First-principles data

We ran r2SCAN on Ga in dilute solid solution in WTa (Fd-3m, #227) (remark: it replaces Ta; with a chemical potential of -0.03 eV for the replaced atom) and found that its E_sol relative to the pure solute element is 0.28 eV.
When PtLa2Br2 (R-3m, #166) is calculated with r2SCAN+rVV10, the energy per unit area required to peel a layer from the bulk is 13.2 meV/Å², the energy per atom required to isolate a layer from the bulk is 40 meV per atom, the monolayer density of states at the Fermi level is 0.21 per eV per atom, the monolayer band overlap is 0.17 eV and the Φ_monolayer is 4.67 eV.
When a (001) slab of Sc5SiSe4 (I4/m, #87) (Sc5SiSe4 termination above Sc5SiSe4) is calculated with r2SCAN, the WF is 3.1 eV.
We ran r2SCAN+rVV10 with HSE06 band edges on the W self-interstitial (W_i) in WO2Cl2 (Pmc21, #26) (in equilibrium with the host's decomposition products) and found that its E_f(q = +6, E_F = E_VBM) is -6.78 eV, its E_f(q = +4, E_F = E_VBM) is -5.91 eV, its E_f(q = +3, E_F = E_VBM) is -4.51 eV and its E_f(q = +2, E_F = E_VBM) is -1.95 eV.
We ran r2SCAN on a (100) slab of ZnMgLaCa (P4mm, #99) (MgZn termination above CaLa) and found that its WF is 3.6 eV.
When the (011) surface of Ag2PdO2 (Immm) (ending in Ag over O, from the bulk band edges) is calculated with r2SCAN, the CBM depth below vacuum is 5.2 eV.
When a neutral missing Mn atom (V_Mn) in K2NiF4-type MnSr2O4 (in the manganese-rich limit) is calculated with r2SCAN+U, the change in total magnetic moment is 1 Bohr magnetons.
We ran r2SCAN+rVV10 with HSE06 band edges on P vacancy in In7AlP8 (F-43m) (site 16e at 0.88 0.88 0.88) and found that its number of unpaired spins in charge state +1 is 0.00, its number of unpaired spins in charge state 0 is 1 and its number of unpaired spins in charge state -1 is 0.00.
When a (0001) slab of PdLaSbO6 (P-31c, #163) (half a layer of La termination above 3 O) is calculated with r2SCAN, the surface formation energy is 1.4 J/m².
When a disordered solid solution of LaTi0.75Co0.25O3 (Pnma, #62) is calculated with r2SCAN+U, the V/N is 12 Å3/atom.
We ran HSE06 on a Ca-on-In antisite (Ca_In) in In2Ca3Si3O12 (Ia-3d, #230) and found that its ε(−1/+1) − E_v is 1.00 eV and its E_c − ε(−1/+1) is 4.66 eV.
We ran r2SCAN on a (100) slab of WCa2O5 (C2, #5) (O termination above Ca, from the bulk band edges) and found that its E_vac − E_VBM is 5.7 eV.
When a Cl substitutional on O (Cl_O) in m-ZrO2 is calculated with r2SCAN, the metastable ε(+1/+2) − E_v is -0.22 eV.
We ran r2SCAN on a neutral missing Ag atom (V_Ag) in argyrodite-type Ag7AsS6 (12b site (0.01, 0.28, 0.01), under Ag-rich conditions) and found that its E_f is 0.9 eV.
We ran HSE06 on the O self-interstitial (O_i) in ScY3O6 (Cmc21, #36) and found that its ε(+1/+2) − E_v is 0.72 eV, its E_c − ε(+1/+2) is 4.67 eV, its ε(0/+1) − E_v is 0.82 eV, its E_c − ε(0/+1) is 4.58 eV, its ε(−2/0) − E_v is 2.00 eV and its E_c − ε(−2/0) is 3.40 eV.
We ran r2SCAN on a (011) slab of V3B4 (Immm, #71) (half a layer of V termination above V and B) and found that its direction-averaged surface stress (tensile positive) is 1.9 N/m.
When a missing Ca atom (V_Ca) in CaB12H12 (C2/c, #15) is calculated with r2SCAN with HSE06 band edges (remark: further charges may be stable), the ε(−2/0) − E_v is 2.73 eV and the E_c − ε(−2/0) is 3.65 eV.
When a neutral missing Ba atom (V_Ba) in Bi2Zn2Ba2O (P63/mmc, #194) (Wyckoff 2a, (x, y, z) = (0, 0, 0), Ba-rich chemical potentials) is calculated with r2SCAN+rVV10, the defect formation energy without geometry optimisation is 3.94 eV.
When a (10-11) slab of Cu2Pd3Ba (P6/mmm, #191) (half a layer of Pd termination above Cu) is calculated with r2SCAN, the perpendicular relaxation of the outermost palladium atoms away from the slab's central plane is -0.07 Å.
We ran r2SCAN with HSE06 band edges on a missing Ba atom (V_Ba) in stillwellite-type BaBPO5 (in the growth regime where the defect forms most readily) and found that its E_f(q = +2, E_F = E_VBM) is 3.70 eV, its E_f(q = +1, E_F = E_VBM) is 4.02 eV, its E_f(q = -1, E_F = E_VBM) is 4.84 eV and its E_f(q = -2, E_F = E_VBM) is 6.91 eV.
When BaMo2P4O14 (C2/c, #15) is calculated with r2SCAN+U, the distance to the convex hull is 0.0 meV per atom and the mass density is 4.03 g/cm3.
When a (001) slab of orthorhombic Ag2SO4 (2 O termination above Ag2S) is calculated with r2SCAN, the calculated band gap energy at the crystal face is 1.55 eV.
When the Ga self-interstitial (Ga_i) in NbGaO4 (C2/m, #12) (in the growth regime where the defect forms most readily) is calculated with r2SCAN with HSE06 band edges (remark: further charges may be stable), the E_f(q = +3, E_F = E_VBM) is -7.67 eV, the E_f(q = +2, E_F = E_VBM) is -4.30 eV, the E_f(q = +1, E_F = E_VBM) is -1.99 eV, the E_f(q = 0, E_F = E_VBM) is 2.49 eV and the E_f(q = -1, E_F = E_VBM) is 6.89 eV.
When Bi2ScS4Br (C2/m) is calculated with r2SCAN+rVV10, the exfoliation energy without layer relaxation is 42.0 meV/Å², the repeat distance per layer in the bulk is 4.22 Å and the shortest interlayer contact is 3.20 Å.
We ran r2SCAN+rVV10 with HSE06 band edges on Ba2GeTe2Se2 (P21/m) and found that its Fermi-level limit for hole doping measured upward from the top of the valence band is -0.33 eV.
We ran HSE06 on a (100) slab of PtSm2BaO5 (P4/mbm, #127) (Sm termination above 2 O, from the bulk band edges) (remark: The ionisation energy lies outside the usual range, so it may be wrong; 4f levels left out) and found that its CBM depth below vacuum is -1.9 eV.
We ran HSE06 on N vacancy in GaAl3N4 (Cm) (site 2a at 0.44 0 0.76) and found that its ε(+2/+3) − E_v is 0.65 eV, its E_c − ε(+2/+3) is 4.24 eV, its ε(+1/+2) − E_v is 0.65 eV, its E_c − ε(+1/+2) is 4.24 eV, its ε(0/+1) − E_v is 3.91 eV and its E_c − ε(0/+1) is 0.98 eV.
We ran r2SCAN on V in dilute solid solution in Cu2Sb-type AlMnGe (P4/nmm, #129) (remark: it replaces Mn) and found that its heat of solution ΔH_sol at the solubility limit is 0.06 eV, its solute-induced volume change is 4.0 Å³ per solute atom and its solute magnetic moment is 0.9 Bohr magnetons.
When Ga migration by the interstitial mechanism in HfZrO4 (Pc) (ordered ferroelectric, charge +3) is calculated with r2SCAN, the migration barrier along [1 0 0] is 1.96 eV, the (0 1 0) in-plane migration barrier (upper bound) is 2.58 eV and the upper-bound estimate of the three-dimensional migration energy barrier is 3.43 eV.
When a neutral missing Zr atom (V_Zr) in ZrSc2N3 (P-3m1, #164) (in the zirconium-rich limit) is calculated with r2SCAN, the defect formation energy without geometry optimisation is 5.71 eV and the change in total magnetic moment is 0.0 Bohr magnetons.
Experiment gives Mo0.25W0.75S2 (alloy, P63/mmc) an optical gap of 1.9 eV (1 layer, reflectance contrast at room temperature) and a band gap of 2.27 eV (1 layer, 300 K, scanning tunnelling spectroscopy). When MoW3S8 (P-6m2, #187) is calculated with r2SCAN+rVV10, the calculated lowest direct bandgap is 1.55 eV and the calculated band gap in the presence of spin-orbit coupling is 0.93 eV.
We ran r2SCAN with HSE06 band edges on a Ta substitutional on Ge (Ta_Ge) in zinc-blende GeSi and found that its ZPL (e⁻ capture at q = 0) is 0.55 eV, its Franck–Condon relaxation energy on electron trapping by the 0 charge state is 0.10 eV, its average phonon energy ⟨ħω⟩ for electron trapping at a defect of charge 0 is 33 meV, its lower bound on the HR factor for electron capture at charge 0 is 3.2, its classical barrier height E_b for radiationless electron capture at defect charge 0 is 0.49 eV and its emission peak energy for radiative electron capture in charge state 0 is 0.45 eV.